Calculated properties

At the revTPSS level, Ru2VSi (space group Fm-3m, No. 225) (remark: in its own antiferromagnetic order) shows a magnetization M of 0.00 μB per atom.

According to rVV10, KB3O5 (space group P21/c, No. 14) has an a-axis lattice constant of 9.274 Å, a unit-cell parameter b of 6.680 Å, a c-axis length of 21.127 Å and a β of 94.89 deg.

At the PBE level, ZrGeTe4 (space group Cmc21, No. 36) shows an average volume per atom of 32.2 Å³/atom. Measurements on it find a volume of 29.04 Å³/atom (150 K, diffraction).

According to LAK, CaPtO3 (space group Cmcm) has an a-axis lattice constant of 3.167 Å, a unit-cell parameter b of 10.008 Å and a c-axis length of 7.409 Å. Measurements on it find a = 3.126, b = 9.92, c = 7.351 Å (diffraction, on the paper's own axes).